DFT results

1. Li7NbO6 (R3), +2% (11-20) biaxial strain: HSE06@PBE calculated minimum vertical band gap 5.967 eV
2. Bi2Si3O9 (P63/m): hybrid DFT (HSE06) calculated minimum vertical band gap 5.042 eV
3. In3Ga2P2As3 (Cm): B1WC calculated minimum vertical band gap 1.013 eV
4. ilmenite-type ZnTiO3 (R-3), +1% (0001) biaxial strain: hybrid DFT (HSE06) calculated minimum vertical band gap 4.838 eV, E(ε) − E(0) 2.472 meV/atom, half-trace of the in-plane stress tensor (compression negative) 4.303 GPa [measured: unstrained ZnTiO3 (R-3): band gap = 3.06 eV]
5. Cu2ScInS4 (P2221): optPBE-vdW calculated minimum vertical band gap 1.019 eV
6. CdZn4Se3Te2 (Cm), +0.8% (001) biaxial strain: hybrid DFT (HSE06) calculated minimum vertical band gap 1.650 eV, E(ε) − E(0) 0.830 meV/atom, half-trace of the in-plane stress tensor (compression negative) 0.625 GPa
7. hexagonal WSi2 (P6222), -1.6% uniaxial strain along [1-100]: v2-sregTM (remark: doubtful: the gap is so narrow that the bands may be crossed or inverted) calculated minimum vertical band gap 0.705 eV
8. C7H6ClNO4S (P-1), -1.5% [001] uniaxial strain, lateral dimensions fixed: HSE12 calculated minimum vertical band gap 4.002 eV
9. Cs2Ca2PAs (P4mm): DFT (r2SCAN) calculated minimum vertical band gap 2.114 eV
10. PbHfO3 (Ima2): DFT-PBEsol calculated minimum vertical band gap 2.301 eV [measured: PbHfO3 (perovskite, Pbam): band gap = 3.4 eV (optical measurement)]
11. ordered InSe0.5S0.5 (P21/m): rev-vdW-DF2 calculated minimum vertical band gap 0.372 eV
12. Mg5ZnSSe5 (R3): DFT (r2SCAN) calculated minimum vertical band gap 3.161 eV
13. Hf2Sn3S2Se8 (P3m1), +4.5% biaxial strain in the (0001) plane: r2SCAN0 calculated minimum vertical band gap 2.337 eV
14. Li2SiTe3 (Imm2), on the lattice of Li2GeTe3: DFT-PBEsol (remark: doubtful: the gap is so narrow that the bands may be crossed or inverted) calculated minimum vertical band gap 0.167 eV
15. Cu4InGaAl2S8 (Amm2), under uniaxial strain of +2% in the [100] direction: DFT (r2SCAN) calculated minimum vertical band gap 0.966 eV
16. Sr2LaInTe4 (P2/m): B1WC calculated minimum vertical band gap 1.338 eV